Simulation summary

Crystal  Symmetry  System  Functional  Remark  Result  experiment
Lu2MgB6  P6/mmm  P6/mmm order with 67% unlike pairs  r2SCAN  -  lattice parameter a 5.513 angstrom; unit-cell parameter c 3.645 angstrom; D_calc 7.599 g/cc; nearest-neighbor distance averaged over all atoms 2.088 angstrom  -
Pt2NbMg  P4/mmm  -  r2SCAN  -  electronic density of states near the Fermi level (within about 0.2 eV) 0.360 states/eV per atom  -
La4SSe5  Immm  -  PET-OMAD-S (machine-learned potential)  -  incompressibility 43 GPa  -
Pd2PtCo  I-4m2  on the lattice of CoPtNi2  HSE06  -  maximum spin magnetic moment on a single atom 2.271 Bohr magnetons  -
AuBa2Se2Br  R-3m  -  PBEsol  doubtful  hole effective mass m_h* harmonically averaged over directions 1.237 m0  -
AlFe2  P-3m1  -  PET-OMat-S (machine-learned potential)  -  lowest ω_opt(Γ) (< 0 if imaginary) 182.4 cm⁻¹  -
chalcopyrite MgSiAs2  I-42d  -  optB86b-vdW  -  volume per atom 23.8 Å³ per atom  -
Zr4B2SbS  P-6m2  -  PBEsol  -  ΔH_f -1.03 eV/atom  -
ZrAgNO  P4/mmm  -  HSE06  -  electronic density of states near the Fermi level (within about 0.2 eV) 0.179 states/eV per atom; Fermi velocity averaged over the Fermi surface 7.596 10⁵ m/s  -
Cr2OTeCl2  Pmmn  at 1 GPa  rVV10  -  electronic density of states near the Fermi level (within about 0.4 eV) 0.486 states/eV per atom; near-E_F spin polarization 85.35 %; maximum spin magnetic moment on a single atom 2.972 Bohr magnetons  -
La2Au3Al4Ge  P-4m2  -  PBEsol  -  volume per atom 20.2 Å³ per atom  -
CdMg2I6  C2/m  at 8 GPa  HSE06+D3  -  average electron effective mass 0.41 m0  -
C5H4N2O3Se2  P-1  at 2 GPa  r2SCAN+D3(BJ)  -  calculated E_g (direct) 2.350 eV  -
V2CrTi  P4/mmm  -  LDA  -  electronic density of states near the Fermi level (within about 0.2 eV) 1.595 states/eV per atom; Fermi velocity averaged over the Fermi surface 3.613 10⁵ m/s  -
Al3AgNiRh  Amm2  -  LDA  doubtful: it includes the strain energy of another functional's geometry  ΔH_f -0.58 eV/atom  -
L12 Pd3Ti  -  -  PBEsol  -  volume per atom 14.5 Å³ per atom  volume 13.94 Å³/atom (diffraction)
Co3Ni5  P4/mmm  on the lattice of Co3Cu5  PBEsol  -  electronic density of states near the Fermi level (within about 0.2 eV) 1.067 states/eV per atom; near-E_F spin polarization -70.04 %; maximum spin magnetic moment on a single atom 1.752 Bohr magnetons; orbital contribution to the magnetic moment of the most magnetic element 0.085 Bohr magnetons  -
Sn2Se3Te  P-6m2  -  HSE06  doubtful: it includes the strain energy of another functional's geometry  ΔH_f -0.03 eV/atom  -
CdIn2SrCl6  R3  -  PET-OMAD-S (machine-learned potential)  -  ΔH_f -1.37 eV/atom  -
Sn2Si4C3Ge3  Pmm2  +1% biaxial strain in the (010) plane  AM05  -  electronic density of states near the Fermi level (within about 0.4 eV) 0.046 states/eV per atom  -
Hg2SnPb3Te6  P3m1  -  HSE06  -  electronic density of states near the Fermi level (within about 0.4 eV) 0.197 states/eV per atom  -
WCo3  Pm-3n  -  PET-OMat-S (machine-learned potential)  -  incompressibility 235 GPa  -
MgIn4S3  P2/c  -  PBEsol  -  ΔH_f -0.31 eV/atom  -
Ni4ScAs2  P4_2/mnm  -  optPBE-vdW  -  ΔH_f -0.55 eV/atom  -
diiron silicide  P-3m1  +1.6% uniaxial strain along [0001], other dimensions held  LDA  -  strain energy 3.877 meV/atom; stress along the uniaxial loading direction (positive for tension) 7.308 GPa  -
CdSbS2Cl  C2/m  -  r2SCAN  -  ΔH_f -0.75 eV/atom  -
GaPd3Ca2  R-3m  -  SevenNet-l3i5 (machine-learned potential)  -  incompressibility 84 GPa  -
MnAu3Cd  P21/m  -  HISS  -  calculated E_g 0.00 eV  -
Al4Ag  R-3m  -1.2% uniaxial strain along [1-100]  r2SCAN  -  unit-cell parameter c 34.24 angstrom; D_calc 4.450 g/cc; nearest-neighbor distance averaged over all atoms 2.808 angstrom; shortest Ag–neighbor distance in the first coordination shell 2.813 angstrom; longest Ag bond length in the first coordination shell 2.878 angstrom; mean transverse strain ε_trans 0.397 %  -
cadmium metagermanate  R-3c  at 10 GPa  rSCAN  -  average electron effective mass 0.23 m0  -
NiHfGeSi  P4/nmm  -  r2SCAN  -  volume per atom 15.3 Å³ per atom  -
VNbO5  P4/nmm  -  vdW-DF3-opt1  -  calculated E_g (direct) 1.364 eV  -